With PET-OMAD-S (machine-learned potential), we obtain for Al$_4$As$_3$N (space group P$\bar{4}$3m, #215) a compression modulus of 89 GPa.
With PBEsol, we obtain for Mo$_2$RhPt (space group P4mm, #99) a compression modulus of 283 GPa.
With vdW-DF-cx, we obtain for Heusler AuAgZn$_2$ a compression modulus of 150 GPa.
Calculations on pyrite copper disulfide with PET-OMAD-S (machine-learned potential) yield a compression modulus of 92 GPa. Measurements on it find a bulk modulus of 99 GPa (powder, synchrotron X-ray diffraction in a diamond anvil cell to 29.6 GPa).
Calculations on brucite MgH$_2$O$_2$ (space group P$\bar{3}$m1, #164) (at 6 GPa) with PBE+D3(BJ) yield a compression modulus of 91 GPa. When MgH2O2 (brucite (CdI2-type, trigonal), P-3m1) is measured, the bulk modulus is 39.6 GPa (300 K, synchrotron powder X-ray diffraction under pressure).
With PET-OMAD-S (machine-learned potential), we obtain for Ta$_2$RuAg (space group I4/mmm, #139) a compression modulus of 216 GPa.
Calculations on B1 magnesium selenide with PBEsol yield a compression modulus of 65 GPa. Experiment gives MgSe (Fm-3m) a bulk modulus of 62.8 GPa (powder, energy-dispersive X-ray diffraction under pressure).
Calculations on TiCuAl (space group F$\bar{4}$3m, #216) with PBEsol yield a compression modulus of 120 GPa.
Calculations on ordered Ta$_{0.5}$Nb$_{0.5}$C (space group P4/nmm, #129) (2 + 2 superlattice) with MACE-MPA-0 (machine-learned potential) yield a compression modulus of 355 GPa.
With PBEsol, we obtain for tantalum (Ta) (space group Im$\bar{3}$m, #229) (at 12 GPa) a compression modulus of 251 GPa. In the lab, Ta (bcc, Im-3m) at ambient pressure shows a bulk modulus of 196.3 GPa (polycrystal, 298 K).
Calculations on rock-salt potassium chloride (space group Fm$\bar{3}$m, #225) (at 2 GPa) with PET-OMAD-S (machine-learned potential) yield a compression modulus of 28 GPa. Measurements on KCl (Fm-3m) at ambient pressure find a bulk modulus of 17.35 GPa (295 K).
With PBEsol, we obtain for TiNi$_2$Sn (space group Fm$\bar{3}$m, #225) (at 2 GPa) a compression modulus of 183 GPa.
Calculations on SrMg2Sb2 (space group C2/m) with PBEsol yield a compression modulus of 41 GPa.
Calculations on ScAu (space group Pm-3m) with PET-OMAD-S (machine-learned potential) yield a compression modulus of 108 GPa.
With PBEsol, we obtain for AgRh$_3$ (space group Pm$\bar{3}$m, #221) a compression modulus of 236 GPa.
Calculations on Ba2NCl (space group R-3m) with PBEsol yield a compression modulus of 46 GPa.
Calculations on L21 ScNi$_2$Sn with LDA yield a compression modulus of 158 GPa.
Calculations on lithium calcium germanate (Li$_2$CaGeO$_4$) (space group I$\bar{4}$2m, #121) with PBEsol yield a compression modulus of 89 GPa.
Calculations on Zn4S3O (space group P-43m) with PET-OMAD-S (machine-learned potential) yield a compression modulus of 88 GPa.
With PET-OMAD-S (machine-learned potential), we obtain for wurtzite ZnO (space group P63mc) (at 8 GPa) a compression modulus of 180 GPa. In the lab, ZnO (wurtzite, P63mc) at ambient pressure shows a bulk modulus of 144 GPa (single crystal, average computed from measured stiffnesses).
Calculations on Nb$_3$CN$_2$ (space group I4/mmm, #139) with PET-OMat-S (machine-learned potential) yield a compression modulus of 274 GPa.
Calculations on W$_2$BSi (space group P$\bar{6}$m2, #187) with r2SCAN yield a compression modulus of 267 GPa.
Calculations on ZrPtGe (space group F$\bar{4}$3m, #216) with PBEsol yield a compression modulus of 157 GPa.
With r2SCAN, we obtain for CsCl-type CaCd a compression modulus of 34 GPa.
With PET-OMAD-S (machine-learned potential), we obtain for Ga$_3$PSb$_2$ (space group Imm2, #44) a compression modulus of 56 GPa.
Calculations on TaSb2 (space group C2/m) with PET-OMAD-S (machine-learned potential) yield a compression modulus of 108 GPa. Experiment gives it a bulk modulus of 131.2 GPa (monoclinic, third-order Birch-Murnaghan fit, high-pressure synchrotron XRD).
Calculations on ScInAlN$_3$ (space group P3m1, #156) with r2SCAN yield a compression modulus of 219 GPa.
Calculations on zinc-blende cadmium selenide with PET-OMAD-S (machine-learned potential) yield a compression modulus of 51 GPa. In the lab, CdSe (wurtzite, P63mc) shows a bulk modulus of 53 GPa.
With PET-MAD-S 1.6 (machine-learned potential), we obtain for VNbCB (space group P3m1, #156) a compression modulus of 255 GPa.
With PET-OMat-S (machine-learned potential), we obtain for Ti2TaWN2 (space group P4mm) a compression modulus of 211 GPa.
With MACE-MPA-0 (machine-learned potential), we obtain for YScIn$_2$N$_4$ (space group I$\bar{4}$m2, #119) a compression modulus of 169 GPa.
Calculations on CoCuAl$_3$ (space group P3m1, #156) with PET-OMat-S (machine-learned potential) yield a compression modulus of 120 GPa.